Q: What does DFT (PBEsol) give for NdMn₂Si₂ (I4/mmm) (uniaxial strain ε = -1% along [001])?
A: The unit cell dimension a is 3.885 Å, the c is 10.35 Å, the volumetric mass density is 6.596 g/cm^3, the average nearest-neighbour interatomic distance is 2.480 Å, the shortest Mn–X distance (X in the first shell) is 2.342 Å and the longest Mn bond length in the first coordination shell is 2.342 Å.
Measurements on unstrained NdMn2Si2 (I4/mmm) find a = 3.998, c = 10.51 Å (diffraction).

Q: What does DFT (PBE) give for Sr₂HfSnO₆ (P4/mbm)?
A: The unit cell dimension a is 5.777 Å, the c is 8.289 Å, the volumetric mass density is 6.825 g/cm^3 and the average nearest-neighbour interatomic distance is 2.186 Å.

Q: What does DFT (PBE) give for MnGa₄ (Im3̄m) (uniaxial strain ε = +3% along [111])?
A: The unit cell dimension a is 5.649 Å, the volumetric mass density is 6.154 g/cm^3, the average nearest-neighbour interatomic distance is 2.442 Å, the shortest Mn–X distance (X in the first shell) is 2.426 Å, the longest Mn bond length in the first coordination shell is 2.505 Å and the mean strain normal to the load axis is -0.624 %.
Measurements on unstrained MnGa4 (cubic PtHg4 type, Im-3m) find a = 5.596 Å (300 K, powder X-ray diffraction).

Task: estimate the DFT (PBEsol) result for ordered Sn₀.₂₅Ge₀.₇₅ (R3m).
Answer: unit cell dimension a 4.174 Å, c 20.49 Å, volumetric mass density 5.423 g/cm^3 and average nearest-neighbour interatomic distance 2.511 Å

Task: estimate the DFT (PBE) result for ordered Sn₀.₂₅Si₀.₇₅ (Pmma) (uniaxial strain ε = +4.5% along [010]).
Answer: unit cell dimension a 3.951 Å, cell length b 4.267 Å, c 11.46 Å, volumetric mass density 3.489 g/cm^3, average nearest-neighbour interatomic distance 2.444 Å and shortest Si–X distance (X in the first shell) 2.389 Å

Q: What does DFT (PBE) give for K₂SbNbS₆ (P4/m) (at p = 6 GPa)?
A: The unit cell dimension a is 6.644 Å, the c is 5.010 Å, the volumetric mass density is 3.643 g/cm^3, the average nearest-neighbour interatomic distance is 2.542 Å and the mean bond length between the Sb site and its 6 nearest neighbours is 2.512 Å.

Task: estimate the DFT (PBEsol) result for Hf₂CoNiSi₂ (R3m) (uniaxial strain ε = +1% along [0001]).
Answer: unit cell dimension a 4.038 Å, c 20.00 Å, volumetric mass density 9.363 g/cm^3, average nearest-neighbour interatomic distance 2.477 Å, shortest Ni–X distance (X in the first shell) 2.480 Å and longest Ni bond length in the first coordination shell 2.507 Å

Q: What does DFT (PBEsol) give for ordered Mg₀.₇₅Zn₀.₂₅O (C2/m) ((001)-plane biaxial strain: -2.4%)?
A: The unit cell dimension a is 9.666 Å, the cell length b is 2.920 Å, the c is 5.248 Å, the volumetric mass density is 4.596 g/cm^3, the average nearest-neighbour interatomic distance is 2.064 Å and the shortest Zn–X distance (X in the first shell) is 2.092 Å.

Q: What does DFT (PBEsol) give for SnGeSi₄O₁₂ (C2) (at p = 2 GPa)?
A: The unit cell dimension a is 8.693 Å, the cell length b is 4.788 Å, the c is 11.10 Å, the volumetric mass density is 3.563 g/cm^3, the average nearest-neighbour interatomic distance is 1.649 Å and the shortest Si–X distance (X in the first shell) is 1.620 Å.

Q: What does DFT (PBE) give for delafossite PtCoO₂ ((0001)-plane biaxial strain: -2.25%)?
A: The unit cell dimension a is 2.788 Å, the c is 18.13 Å, the volumetric mass density is 11.67 g/cm^3, the average nearest-neighbour interatomic distance is 1.927 Å, the shortest Co–X distance (X in the first shell) is 1.897 Å and the longest Co bond length in the first coordination shell is 1.897 Å.
Experimentally, unstrained PtCoO2 (delafossite, R-3m) has a = 2.823, c = 17.808 Å (hexagonal setting, powder XRD).

Task: estimate the DFT (PBE) result for Na₄AuCuP₂ (C2/m).
Answer: unit cell dimension a 6.938 Å, cell length b 8.731 Å, c 5.507 Å, volumetric mass density 4.126 g/cm^3, average nearest-neighbour interatomic distance 2.628 Å and lattice angle β of the conventional cell 90.94 °

Task: estimate the DFT (PBE) result for YSc₂In₂N₅ (R3m) ((0001)-plane biaxial strain: -1.5%).
Answer: unit cell dimension a 3.279 Å, c 40.21 Å, volumetric mass density 6.367 g/cm^3, average nearest-neighbour interatomic distance 2.297 Å, shortest Sc–X distance (X in the first shell) 2.255 Å and longest Sc bond length in the first coordination shell 2.304 Å

Task: estimate the r2SCAN meta-GGA result for ordered Mg₀.₂Zn₀.₈O (P3m1) (ordered P3m1 structure with 20% unlike-atom pairs).
Answer: unit cell dimension a 3.250 Å, c 25.95 Å, volumetric mass density 5.119 g/cm^3 and average nearest-neighbour interatomic distance 1.973 Å

Q: What does DFT (PBEsol) give for L11 NiCu (at p = 3 GPa)?
A: The unit cell dimension a is 2.460 Å, the c is 12.13 Å, the volumetric mass density is 9.573 g/cm^3, the average nearest-neighbour interatomic distance is 2.460 Å, the shortest Cu–X distance (X in the first shell) is 2.460 Å and the longest Cu bond length in the first coordination shell is 2.471 Å.

Task: estimate the DFT (PBEsol) result for ordered W₀.₇₅Mo₀.₂₅ (P2/m) (uniaxial strain ε = +0.75% along [100]).
Answer: unit cell dimension a 2.757 Å, cell length b 4.435 Å, c 5.211 Å, volumetric mass density 17.14 g/cm^3, average nearest-neighbour interatomic distance 2.721 Å and shortest W–X distance (X in the first shell) 2.720 Å

Q: What does DFT-LDA give for hcp Tm (P6₃/mmc) ((0001)-plane biaxial strain: -3%)?
A: The unit cell dimension a is 3.307 Å, the c is 5.630 Å, the volumetric mass density is 10.52 g/cm^3, the average nearest-neighbour interatomic distance is 3.307 Å, the shortest Tm–X distance (X in the first shell) is 3.307 Å and the longest Tm bond length in the first coordination shell is 3.401 Å.
In the lab, unstrained Tm (hcp, P63/mmc) shows a = 3.538, c = 5.551 Å (298 K) and a density of 9321 kg/m³ (297 K).

Task: estimate the DFT (PBE) result for Ti₃C₂Si (P6₃/mmc).
Answer: unit cell dimension a 3.073 Å, c 17.73 Å, volumetric mass density 4.482 g/cm^3 and average nearest-neighbour interatomic distance 2.210 Å
Measurements on Ti3C2Si (P63/mmc) find a = 3.067 Å and a density of 4.53 g/cm³ (theoretical (full) density).

Q: What does DFT (PBEsol) give for InGaAl₂N₄ (P3m1) (uniaxial strain ε = -0.5% along [11̄00])?
A: The unit cell dimension a is 3.212 Å, the c is 10.58 Å, the volumetric mass density is 5.157 g/cm^3, the average nearest-neighbour interatomic distance is 1.927 Å, the shortest N–X distance (X in the first shell) is 1.869 Å and the longest N bond length in the first coordination shell is 2.180 Å.

Q: What does rev-vdW-DF2 give for Ge3C5 (Cm)?
A: The unit cell dimension a is 12.20 Å, the cell length b is 3.119 Å, the c is 5.377 Å, the volumetric mass density is 4.525 g/cm^3, the average nearest-neighbour interatomic distance is 1.619 Å and the lattice angle β of the conventional cell is 94.42 °.

Q: What does PBE+D3(BJ) give for GeSiC2 (P-6m2) (-0.5% uniaxial strain along [0001])?
A: The unit cell dimension a is 3.161 Å, the c is 6.655 Å, the volumetric mass density is 3.597 g/cm^3, the average nearest-neighbour interatomic distance is 1.825 Å, the shortest Si–X distance (X in the first shell) is 1.825 Å and the longest Si bond length in the first coordination shell is 1.825 Å.

Q: What does DFT (PBE) give for ordered Ta₀.₂Nb₀.₈C (R3̄m) ((0001)-plane biaxial strain: +4.5%)?
A: The unit cell dimension a is 3.311 Å, the c is 37.61 Å, the volumetric mass density is 8.544 g/cm^3, the average nearest-neighbour interatomic distance is 2.280 Å, the shortest C–X distance (X in the first shell) is 2.276 Å and the longest C bond length in the first coordination shell is 2.303 Å.

Task: estimate the DFT (PBE) result for InGa₂AlAs₄ (R3m) (uniaxial strain ε = -3% along [0001]).
Answer: unit cell dimension a 4.165 Å, c 39.42 Å, volumetric mass density 4.887 g/cm^3, average nearest-neighbour interatomic distance 2.475 Å, shortest Al–X distance (X in the first shell) 2.432 Å and longest Al bond length in the first coordination shell 2.509 Å

Task: estimate the DFT (PBE) result for Ti4PtSi3 (Pm) (-3% uniaxial strain along [001]).
Answer: unit cell dimension a 5.101 Å, cell length b 3.759 Å, c 6.486 Å, volumetric mass density 6.287 g/cm^3, average nearest-neighbour interatomic distance 2.521 Å and shortest Pt–X distance (X in the first shell) 2.451 Å

Task: estimate the DFT (PBE) result for Nb₄Co₇Cu (P2/m) (uniaxial strain ε = +1.5% along [001]).
Answer: unit cell dimension a 4.726 Å, cell length b 4.772 Å, c 6.847 Å, volumetric mass density 9.117 g/cm^3, average nearest-neighbour interatomic distance 2.492 Å and shortest Nb–X distance (X in the first shell) 2.748 Å